Boltzmann equation in the hybrid HSE06 run on GaAlO₃ [R3c], temperature: 300, grain: 20 finished: average lattice thermal conductivity at room temperature from the Boltzmann transport equation (HSE06) = 16.74 W/mK, smallest principal value of the HSE06 BTE lattice thermal conductivity tensor at room temperature = 15.76 W/mK, ratio of κ_L along the most conductive direction to that along the least conductive at room temperature (Boltzmann transport, HSE06) = 1.19, average phonon linewidth-to-frequency ratio at room temperature from the Boltzmann transport equation with HSE06 = 1.32 %, coherence (tunnelling) conductivity normalised to total κ_L at room temperature (HSE06 + BTE) = 2.70 %, HSE06 mean lattice thermal conductivity κ_lat at room temperature including boundary scattering in 20 nm grains = 5.3 W/mK
DFT (r2SCAN) run on SrAl₂O₄ (strontium aluminate) [C2] finished: net magnetization = 0.0 Bohr magnetons per atom
DFT (r2SCAN) run on CsCuPSe₃ [P2₁/c] finished: B_0 = 16 GPa
TASK run on Li4YZnP3 [R3m] finished: theoretical offset of the lowest direct gap above the band gap from the TASK meta-GGA = 0.88 eV
hybrid DFT (HSE06) run on Ca4GeSi3N8 [P-4] finished: theoretical band gap = 5.3 eV
strained cells' levels (r2SCAN, without spin-orbit coupling) run on K2Zn3Sn2Sb6 [I-43m], temperature: 600, bands: hse06, carriers: holes, doping: 19 finished: deformation potential constant for holes = 3.6 eV
DFT (r2SCAN) run on Sc₃Te₂Se(011̄2) surface [R3̄m] finished: γ_surf = 0.6 J/m²
DFT (r2SCAN) run on Mg₁₀N [R3̄m] finished: shear modulus μ = 28 GPa, E-modulus = 69 GPa
HSE06, with r2SCAN's spin-orbit correction run on Sr₂Mg₂As₃ [C2/m] finished: theoretical energy gap of the photodiode's absorbing layer = 0.99 eV
r2SCAN+rVV10 run on NaCl-type mercury selenide finished: ΔE_f = -0.1 eV/atom; vs measured: HgSe (cubic, F-43m): formation enthalpy -59 kJ/mol, or -0.306 eV/atom
r2SCAN, from the optical spectrum run on Li₃CuS₈ [R3̄] finished: Drude plasma energy ħω_p = 3.25 eV
DFT (r2SCAN) run on Ba₃Nb₅O₁₄N [Pc], gap: own, wavelength: 589, thickness: 500 finished: theoretical offset of the absorption edge above E_g = 0.52 eV, theoretical Kane parameter E_p for the transition across the lowest direct bandgap = 0.00 eV, refractive index n (λ = 589 nm) = 2.33, double refraction for 589 nm light = 0.082
r2SCAN+rVV10 run on CsAg3Hg2SnAs4Te2Se10 [P1] finished: mean atomic volume = 29 Å^3/atom
DFT (r2SCAN) run on Ta₁₀Ga₅GeC₂(013) surface [Amm2] finished: γ_surf = 2.5 J/m²
r2SCAN+U run on Fe(IO3)3 [P63] finished: B_0 = 34 GPa; vs measured: bulk modulus 55 GPa (synchrotron powder X-ray diffraction)
hybrid DFT (HSE06) run on PbHfO₄ [P2₁2₁2] finished: net magnetization = 0.0 Bohr magnetons per atom